Calculated properties

crystal & space group & case & theory & remark & result & lab value \\
\hline
LaIrO$_{3}$ & Pnma, No. 62 & holes & HSE06+SOC & - & Seebeck coefficient S at T = 900 K and doping concentration 1e+18 cm⁻³ 752 μV K⁻¹; Seebeck coefficient S at T = 900 K and doping concentration 1e+19 cm⁻³ 554 μV K⁻¹; Seebeck coefficient S at T = 900 K and doping concentration 1e+20 cm⁻³ 357 μV K⁻¹; Seebeck coefficient S at T = 900 K and doping concentration 1e+21 cm⁻³ 172 μV K⁻¹ & - \\
Ba$_{8}$Bi$_{4}$O$_{17}$ & P1, No. 1 & - & r2SCAN+SOC & The undoped crystal's own electrons and holes change the coefficient by 10 μV/K or more up to 10¹⁸ per cm³ at 900 K, and the second set's often at heavier doping and lower temperature too. Those values hang on the gap, and on giving electrons and holes the same relaxation time. r2SCAN usually makes a gap too narrow. HSE06 gives these bands a gap of 1.60 eV & intrinsic thermopower along the most conductive direction at 600 K -202 μV K⁻¹; intrinsic thermopower along the most conductive direction at 900 K -150 μV K⁻¹; intrinsic thermopower along the second most conductive direction at 600 K -106 μV K⁻¹; intrinsic thermopower along the second most conductive direction at 900 K -95 μV K⁻¹; Seebeck coefficient S of the undoped material at 600 K along the principal axis of lowest conductivity 624 μV K⁻¹; Seebeck coefficient S of the undoped material at 900 K along the principal axis of lowest conductivity 117 μV K⁻¹ & - \\
hexagonal Laves phase MgIr$_{2}$ & - & - & DFT (r2SCAN) & - & superconducting T$_{c}$ for a Coulomb pseudopotential of 0.10 3.6 K; superconducting T$_{c}$ for a Coulomb pseudopotential of 0.16 1.7 K & - \\
Na$_{2}$CeS$_{3}$ & C2/m, No. 12 & - & DFT (r2SCAN) & - & one-dimensional r.m.s. amplitude of vibration of sodium atoms at 0 K 0.074 Å; one-dimensional r.m.s. amplitude of vibration of cerium atoms at 0 K 0.036 Å; one-dimensional r.m.s. amplitude of vibration of sulfur atoms at 0 K 0.056 Å & - \\
ordered AuSe$_{0.5}$S$_{0.5}$ & Cm, No. 8 & T/K = 300 & r2SCAN+rVV10 & - & κ-weighted median phonon group velocity for transport along the most conductive direction 1.5 km/s; median lifetime of the phonons responsible for heat conduction along the easiest heat-flow direction 28 ps & - \\
Sm$_{2}$SCl$_{4}$ & C2/c, No. 15 & - & DFT (r2SCAN) & - & volume 24 Å3/atom & volume = 24.13 Å³/atom (diffraction) \\
SrSc2O4 & Pnma & holes & HSE06+SOC & - & Seebeck coefficient S at T = 300 K and doping concentration 1e+18 cm⁻³ 666 μV K⁻¹; Seebeck coefficient S at T = 300 K and doping concentration 1e+19 cm⁻³ 468 μV K⁻¹; Seebeck coefficient S at T = 300 K and doping concentration 1e+20 cm⁻³ 276 μV K⁻¹; Seebeck coefficient S at T = 300 K and doping concentration 1e+21 cm⁻³ 104 μV K⁻¹ & - \\
MgBe$_{2}$S$_{3}$ & Cc, No. 9 & - & DFT (r2SCAN) & signs depend on the cell's orientation & piezoelectric charge constant (d$_{11}$) 0.6 pC/N; piezoelectric charge constant (d$_{12}$) -1.3 pC/N; piezoelectric charge constant (d$_{13}$) 0.6 pC/N; piezoelectric charge constant (d$_{15}$) -0.6 pC/N; piezoelectric charge constant (d$_{24}$) -1.2 pC/N; piezoelectric charge constant (d$_{26}$) -1.8 pC/N & - \\
NbCl$_{4}$ & C2/m, No. 12 & - & r2SCAN+rVV10 and r2SCAN & - & electron Fröhlich parameter α$_{e}$ 3.04; electron polaron binding energy 87 meV; effective mass of the electron polaron 5.1 m₀; hole Fröhlich parameter α$_{h}$ 9.41; averaged LO-phonon energy E$_{LO}$ 27 meV & - \\
Sr$_{3}$TiV$_{2}$O$_{9}$ & C2, No. 5 & - & r2SCAN+U & - & one-dimensional r.m.s. amplitude of vibration of strontium atoms at 298 K 0.079 Å; one-dimensional r.m.s. amplitude of vibration of titanium atoms at 298 K 0.059 Å; one-dimensional r.m.s. amplitude of vibration of vanadium atoms at 298 K 0.057 Å; one-dimensional r.m.s. amplitude of vibration of oxygen atoms at 298 K 0.086 Å & - \\
CrMoSe$_{4}$ & P$\bar{6}$m2, No. 187 & T/K = 300 & r2SCAN+rVV10 & metallic, and in good metals electrons carry most of the heat; the lattice part leaves out scattering by electrons, so may be too high & phonon thermal conductivity in the a direction inside one 100 nm grain 20 W/m-K; lattice thermal conductivity κ$_{L}$ of an individual 100 nm crystallite along the b axis 20 W/m-K; lattice thermal conductivity along the c axis within a single 100 nm grain 0.43 W/m-K & - \\
La2SiO5 & P21/c & holes & r2SCAN+SOC & The holes are so heavy that they may hop rather than move in bands, which the calculation assumes & Seebeck coefficient S at T = 900 K and doping concentration 1e+18 cm⁻³ 860 μV K⁻¹; Seebeck coefficient S at T = 900 K and doping concentration 1e+19 cm⁻³ 662 μV K⁻¹; Seebeck coefficient S at T = 900 K and doping concentration 1e+20 cm⁻³ 463 μV K⁻¹; Seebeck coefficient S at T = 900 K and doping concentration 1e+21 cm⁻³ 263 μV K⁻¹ & - \\
Ge3Si & P-4m2 & at 300 K & DFT (r2SCAN) & - & lattice contribution to the thermal conductivity 55 W/m-K; isotopically pure lattice thermal conductivity 64 W/m-K; lattice thermal conductivity κ$_{L}$ for 100 nm grains 17 W/m-K; lattice thermal diffusivity α$_{L}$ 33 mm²/s; C$_{V}$ per unit volume 1.68 MJ/(m³ K); heat-capacity-weighted anharmonic linewidth (% of frequency) 0.33 & - \\
SrLaTa2O3N3 & P1 & - & DFT (r2SCAN) & signs depend on the cell's orientation & EO coefficient r22 10.7 pm/V; EO coefficient r62 9.42 pm/V; EO coefficient r61 5.23 pm/V; EO coefficient r12 5.13 pm/V; EO coefficient r41 3.43 pm/V; EO coefficient r32 -2.69 pm/V & - \\
CdSiP$_{2}$ & I$\bar{4}$2d, No. 122 & T/K = 600 & DFT (r2SCAN) & - & median MFP of heat-carrying phonons 160 nm; median speed of heat-carrying phonons 2.8 km/s; median phonon scattering time for heat-carrying modes 47 ps & - \\
Ta4N5 & I4/m & - & PBEsol+SOC & - & plasma frequency 5.4 eV; rms Fermi velocity 0.86 ×10⁶ m/s; Allen–Dynes logarithmically averaged phonon energy 20 meV; coupling-weighted RMS phonon energy 34 meV; product λ⟨ω²⟩ of electron-phonon coupling strength and mean-square phonon energy 790 meV²; phonon energy ħω where cumulative λ(ω) reaches λ/2 16 meV & - \\
Cd$_{2}$(SO$_{4}$)(OH)$_{2}$ & C2/c, No. 15 & electrons & HSE06+SOC & - & highest power factor normalised by the relaxation time at 300 K 2.7 ×10¹⁰ W/(m K² s); highest power factor normalised by the relaxation time at 600 K 7.6 ×10¹⁰ W/(m K² s); highest power factor normalised by the relaxation time at 900 K 14 ×10¹⁰ W/(m K² s) & - \\
cubic CaTiO$_{3}$ & - & electrons & r2SCAN+SOC & - & Seebeck coefficient S at T = 300 K and doping concentration 1e+18 cm⁻³ -593 μV K⁻¹; Seebeck coefficient S at T = 300 K and doping concentration 1e+19 cm⁻³ -396 μV K⁻¹; Seebeck coefficient S at T = 300 K and doping concentration 1e+20 cm⁻³ -209 μV K⁻¹; Seebeck coefficient S at T = 300 K and doping concentration 1e+21 cm⁻³ -75 μV K⁻¹ & - \\
half-Heusler ScRhTe & - & T/K = 300 & DFT (r2SCAN) & - & cubic-to-harmonic force ratio in percent at classical thermal displacements 16; four-phonon percentage of the total scattering rate of heat-carrying phonons 5; coherence contribution to lattice thermal conductivity in percent 0.00 & - \\
InTiF$_{5}$ & Immm, No. 71 & holes & r2SCAN+U+SOC & - & Seebeck coefficient S at T = 600 K and doping concentration 1e+18 cm⁻³ 668 μV K⁻¹; Seebeck coefficient S at T = 600 K and doping concentration 1e+19 cm⁻³ 470 μV K⁻¹; Seebeck coefficient S at T = 600 K and doping concentration 1e+20 cm⁻³ 276 μV K⁻¹; Seebeck coefficient S at T = 600 K and doping concentration 1e+21 cm⁻³ 104 μV K⁻¹ & - \\
Ba2Pt3O8 & C2/m & - & hybrid DFT (HSE06) & - & electronic dielectric constant 4.77; optical index n 2.18; birefringence Δn 0.405; reflectance R (hν < E$_{g}$) 0.138; optical polarizability 26.5 Å³ per formula unit & - \\
ZnSnO2 & C2/m & at 300 K & DFT (r2SCAN) & - & phonon thermal conductivity in the a direction inside one 100 nm grain 0.73 W/m-K; lattice thermal conductivity κ$_{L}$ of an individual 100 nm crystallite along the b axis 2.9 W/m-K; lattice thermal conductivity along the c axis within a single 100 nm grain 1.1 W/m-K & - \\
SrMg$_{2}$Bi$_{2}$ & P$\bar{3}$m1, No. 164 & - & r2SCAN+rVV10 & - & phonon contribution to the Helmholtz free energy (T = 50 K) 23 meV per atom; phonon contribution to the Helmholtz free energy (T = 100 K) 17 meV per atom; phonon contribution to the Helmholtz free energy (T = 200 K) -9 meV per atom; phonon contribution to the Helmholtz free energy (T = 298 K) -47 meV per atom; phonon contribution to the Helmholtz free energy (T = 600 K) -205 meV per atom; phonon contribution to the Helmholtz free energy (T = 1000 K) -474 meV per atom & - \\
MgAl$_{2}$Te$_{2}$Se$_{2}$ & P1, No. 1 & - & r2SCAN+rVV10 & - & one-dimensional r.m.s. amplitude of vibration of magnesium atoms at 0 K 0.062 Å; one-dimensional r.m.s. amplitude of vibration of aluminum atoms at 0 K 0.054 Å; one-dimensional r.m.s. amplitude of vibration of tellurium atoms at 0 K 0.042 Å; one-dimensional r.m.s. amplitude of vibration of selenium atoms at 0 K 0.046 Å & - \\